At the LDA level, MgGeN2 [R-3m] shows a calculated min. direct gap of 2.723 eV. Measurements on MgGeN2 (Pna21) find a band gap of 4.28 eV (film, optical transmittance).
According to r²SCAN+D3(BJ), In7AlP6Sb2 [Pm] (remark: doubtful: the gap is so narrow that the bands may be crossed or inverted) has a calculated min. direct gap of 0.035 eV.
According to HSE06@PBE, Zr3Si3N8 [R3] has a calculated min. direct gap of 3.868 eV.
According to HSE06@PBE, In3Ga2AlP6 [P3m1] has a calculated min. direct gap of 1.565 eV.
According to LDA, beta-K2Hg3Ge2S8 (+3% uniaxial strain along [100]) has a calculated min. direct gap of 1.957 eV.
At the HSEsol level, ScCN [C2/m] shows a calculated min. direct gap of 2.284 eV.
At the PBEsol level, GeSiO4 [C2] (+0.75% biaxial strain in the (001) plane) shows a calculated min. direct gap of 3.968 eV.
According to PBE0, wurtzite InN [P63mc] (+1% biaxial strain in the (0001) plane) has a calculated min. direct gap of 1.383 eV. As measured, unstrained InN (P63mc) has a band gap of 0.7 eV (approximate).
At the GW (G0W0 from PBE) level, cubic perovskite CaTiO3 (+2% biaxial strain in the (001) plane, other dimensions held) shows a calculated min. direct gap of 3.645 eV. In experiments on unstrained CaTiO3 (orthorhombic perovskite, Pnma), the smallest direct gap is 3.5 eV (Gamma-Gamma, approximate).
According to HSE06@PBE, SnGeSiN4 [P21/m] (-1% biaxial strain in the (001) plane) has a calculated min. direct gap of 3.366 eV.
According to r²SCAN+rVV10, W2S3Te [P3m1] has a calculated min. direct gap of 1.160 eV.
At the r2SCAN level, LaBi3O8 [Cm] (+3% biaxial strain in the (100) plane) shows a calculated min. direct gap of 1.426 eV.
At the r2SCAN level, monoclinic HfO2 [P21/c] (+1.5% biaxial strain in the (001) plane) shows a calculated min. direct gap of 4.529 eV. Experiment gives unstrained HfO2 (monoclinic, P21/c) a smallest direct gap of 5.61 eV (powder, 300 K, diffuse reflectance).
According to r2SCAN, vacancy-ordered double perovskite K2PtBr6 (+3.6% shear strain between [110] and [001]) has a calculated min. direct gap of 1.335 eV.
At the HSE06@PBE level, hexagonal BN (-2% biaxial strain in the (0001) plane) shows a calculated min. direct gap of 5.011 eV. As measured, BN (hexagonal (layered), P63/mmc) has a smallest direct gap of 6.42 eV (film, 300 K, photocurrent excitation spectroscopy).
According to PBE0@PBE, Pb2TeSeO6 [Pm] (-3% uniaxial strain along [010]) has a calculated min. direct gap of 4.497 eV.